Calculated properties

Ra2MgPoO6 (space group Fm-3m, #225); DFT (r2SCAN); mean Bader charge (Ra): 1.62 e; mean Bader charge (Mg): 1.78 e; mean Bader charge (Po): 2.94 e; mean Bader charge (O): -1.33 e
Ta2Pt3Se8 (space group Pbam); DFT (r2SCAN); energy above hull: 0.0 meV/atom; cohesive energy: 4.83 eV/atom; density: 8.63 g/cm³; formation energy with spin-orbit coupling: -0.720 eV/atom
Cr3PtP4 (space group Pm, #6); DFT (r2SCAN); electrons per atom (filled shells, Cr 3d): 5.1; band centre from the Fermi level (filled shells, Cr 3d): -2.53 eV; electrons per atom (filled shells, Pt 5d): 8.8; band centre from the Fermi level (filled shells, Pt 5d): -4.78 eV; electrons per atom (filled shells, P 3p): 3.6; band centre from the Fermi level (filled shells, P 3p): -4.50 eV
Mg17AuAl11 (space group Cm, #8); DFT (r2SCAN); plasma frequency: 3.98 eV; rms Fermi velocity: 6.12 ×10⁵ m/s; resistivity times mean free path: 20.4 ×10⁻¹⁶ Ω m²; lowest plasma frequency: 3.92 eV; highest plasma frequency: 4.09 eV; resistivity times mean free path along best axis: 19.4 ×10⁻¹⁶ Ω m²
Cs6Cd2O5 (space group Cm); r2SCAN+rVV10; nearest neighbours (Cd–O): 2.08 Å; nearest neighbours (Cs–O): 2.79 Å
Hf2Zr2Ni2In5 (space group P2/m, #10); DFT (r2SCAN); permittivity at 633 nm (ε1): 2.8; permittivity at 633 nm (ε2): 22
Mg2ZnSn (space group Fm-3m); DFT (r2SCAN); formation energy: -0.04 eV per atom
Nb3V8Al (space group P3m1, #156); DFT (r2SCAN); nearest neighbours (V–V): 2.46 Å; nearest neighbours (Nb–V): 2.92 Å; nearest neighbours (V–Al): 2.93 Å
Zr4Pd7Ga6 (space group Im-3m, #229); DFT (r2SCAN); mean Bader charge (Zr): 1.69 e; mean Bader charge (Pd): -0.95 e; mean Bader charge (Ga): -0.02 e
SrPdAgGa2 (space group P4/nmm, #129); DFT (r2SCAN); reflectance (450 nm): 58 %; reflectance (550 nm): 74 %; reflectance (633 nm): 76 %; reflectance (650 nm): 76 %
CuCoV2O7 (space group P1, #1); r2SCAN+U; electrons per atom (filled shells, O 2p): 4.9; band centre from the valence band top (filled shells, O 2p): -3.42 eV
Sr3W2O9 (space group C2/c); DFT (r2SCAN); bulk over shear modulus: 1.69; longitudinal sound speed: 5.18 km/s; transverse sound speed: 2.98 km/s; mean sound speed: 3.31 km/s; Debye temperature: 419 K; minimum lattice thermal conductivity: 1.1 W/(m K)
YRu2BC (space group Cmcm, #63); DFT (r2SCAN); nearest neighbours (Ru–C): 1.88 Å; nearest neighbours (Ru–B): 2.27 Å; nearest neighbours (Y–C): 2.55 Å
Ag3Bi4S8 (space group C2/m, #12); DFT (r2SCAN); interband ε2 (3 eV): 16; interband ε2 (5 eV): 8.7
RbAgPuCl6 (space group P-31c); r2SCAN+rVV10 shifted to the HSE06 gap; calculated onset above band gap: 0.04 eV; onset of direct absorption at 10 per μm: 2.23 eV; direct absorption at 589 nm: 0.13 per μm; efficiency of an ideal solar cell 0.5 μm thick by direct absorption: 16.9 %
Na2PmYTe4 (space group P2/m, #10); r2SCAN+rVV10; mean Bader charge (Na): 0.86 e; mean Bader charge (Pm): 1.77 e; mean Bader charge (Y): 1.88 e; mean Bader charge (Te): -1.34 e
Cs2Ti2S9 (space group R3); r2SCAN+rVV10; volume: 26.9 Å³ per atom; vs experiment: volume = 26.77 Å³/atom (153 K, diffraction)
La2Pa2O7 (space group Fd-3m, #227); DFT (r2SCAN); energy above hull: 0.0 meV/atom; cohesive energy: 7.50 eV/atom; density: 8.24 g/cm³; formation energy with spin-orbit coupling: -3.840 eV/atom
Hf6CuIn2 (space group P-62m, #189); DFT (r2SCAN); electrons per atom (filled shells, In 5p): 2.5; band centre from the Fermi level (filled shells, In 5p): -2.43 eV
Ba3ZnGa (space group Cmcm); r2SCAN+rVV10; reflectance (450 nm): 60 %; reflectance (550 nm): 62 %; reflectance (633 nm): 61 %; reflectance (650 nm): 61 %
Al4GeS7 (space group Pmn21, #31); DFT (r2SCAN); nearest neighbours (Al–S): 2.18 Å; nearest neighbours (Ge–S): 2.46 Å
Sr3YRhO6 (space group R-3c, #167); r2SCAN shifted to the HSE06 gap; refractive index at 589 nm (across c): 2.04; refractive index at 589 nm (along c): 2.16
Ca4Ni4Si3 (space group Cmcm, #63); DFT (r2SCAN); nearest neighbours (Ni–Si): 2.32 Å; nearest neighbours (Ca–Si): 2.87 Å; nearest neighbours (Ca–Ni): 2.88 Å
CrSO4·3H2O (space group Cc, #9); r2SCAN+U shifted to the HSE06 gap; onset of direct absorption at 1 per μm: 5.59 eV; calculated onset above band gap: 1.10 eV; onset of direct absorption at 10 per μm: 7.82 eV; direct absorption at 589 nm: 0.00 per μm; efficiency of an ideal solar cell 0.5 μm thick by direct absorption: 0.0 %